DFT results

ordered Mg0.4Hg0.6S0.8Se0.2 in R3m; PBE0; calculated smallest direct gap 1.858 eV
BAs in Fmm2; DFT-LDA (remark: without LO-TO splitting); highest optical phonon frequency at Γ 843 cm⁻¹; vs experiment: BAs (zinc blende, F-43m): highest zone-centre phonon 698 cm⁻¹ (single crystal, 294 K, Raman spectroscopy)
La5Sn3 in P6_3/mcm; DFT (PBEsol); volume 32.8 Å3/atom
WMoSe4, sheet, +3% biaxial strain in its plane; HSE06@PBE; calculated energy gap 1.58 eV
zinc-blende AlP in F-43m, ε_biax = +0.8% in the (110) plane; GW (G₀W₀@LDA); calculated energy gap 2.35 eV; vs experiment: unstrained AlP (F-43m): band gap 2.45 eV (300 K, indirect)
CoFe4Pt5 in P4/mmm, ε_[100] = -2.25%, uniaxial; BLYP; electronic density of states near the Fermi level (within about 0.2 eV) 0.721 states/eV per atom; spin polarization near the Fermi level -40.66 %; largest on-site spin moment 2.780 μB
CrNbO4 in I-4m2, +3% (001) biaxial strain, out-of-plane dimension fixed; r2SCAN meta-GGA; calculated energy gap 0.84 eV; vs experiment: unstrained CrNbO4 (alloy, P42/mnm): band gap 2.39 eV (UV-vis diffuse reflectance)
InScSe3 in I-4m2, ε_biax = +1.5% in the (001) plane; DFT (PBEsol); volume 26.4 Å3/atom